Simulation summary

Compound, Space group, Case, Theory, Remark, Result, observed
Ga2AlPAs2, Imm2, -, GGA-PBEsol, -, volume 22 Å³ per atom, -
SrSnV2O8, P-3m1, "-4.5% biaxial strain in the (11-20) plane, other dimensions held", GGA-PBEsol, -, "energy relative to the unstrained cell 35.57 meV/atom; mean in-plane stress, positive in tension -9.095 GPa", -
GeTe2, I4/mmm, on the lattice of SnTe2, SCAN+rVV10, -, density of states within about 0.2 eV of the Fermi level 0.439 states/eV per atom, -
ScPdCoIn, F-43m, -, LDA, doubtful, energy of formation -0.6 eV per atom, -
LaYCu2Ga2, P-3m1, -, PET-MAD-S 1.6 (machine-learned potential), -, energy of formation -0.5 eV per atom, -
zinc-blende magnesium telluride, -, -, HSE, -, volume 34 Å³ per atom, MgTe (P63mc): volume 33.00 Å³/atom (diffraction)
AuCu5, P-62m, -, AM05, -, energy of formation 0.0 eV per atom, -
CdPb3Se3Te, R3m, -, GGA-PBEsol, -, bulk modulus 27 GPa, -
Ti2VWN2, P4mm, -, PET-MAD-S 1.6 (machine-learned potential), -, shear modulus (Hill average) 62.08 GPa; Young's modulus (Hill average) 165.0 GPa; elastic constant C11 364.7 GPa; elastic constant C12 176.3 GPa; elastic constant C13 169.5 GPa; elastic constant C33 132.4 GPa, -
BaVNiSb2, I-4m2, -, r²SCAN, without LO-TO splitting, top optical phonon 267 cm⁻¹, -
Ba2Co3IrAs4, C222, -, GGA-PBEsol, doubtful: it relaxed to a cell whose proportions differ from the given one's by over 8%, energy of formation -0.7 eV per atom, -
Ni5PdB6, Cm, -, PET-OMat-S (machine-learned potential), -, lowest optical phonon at the zone centre (negative if imaginary) 130.3 cm⁻¹, -